SevenNet-0 (machine-learned potential) gives CdMnSe2 (P3m1, No. 156) (remark: without LO-TO splitting) a highest zone-center phonon frequency of 209 cm-1.
SevenNet-l3i5 (machine-learned potential) predicts that B2 AuMg (Pm-3m, No. 221) (remark: without LO-TO splitting) has a highest zone-center phonon frequency of 190 cm-1.
Measurements on Cs2SiF6 (Fm-3m) find a highest zone-centre phonon of 723 cm⁻¹ (powder, infrared absorption in Nujol mull). CHGNet 0.3.0 (machine-learned potential) predicts that Cs2SiF6 (Fm-3m, No. 225) (remark: without LO-TO splitting) has a highest zone-center phonon frequency of 678 cm-1.
MACE-MPA-0 (machine-learned potential) predicts that Tl2ClI (Amm2, No. 38) (-3% [100] uniaxial strain) (remark: without LO-TO splitting) has a highest zone-center phonon frequency of 117 cm-1.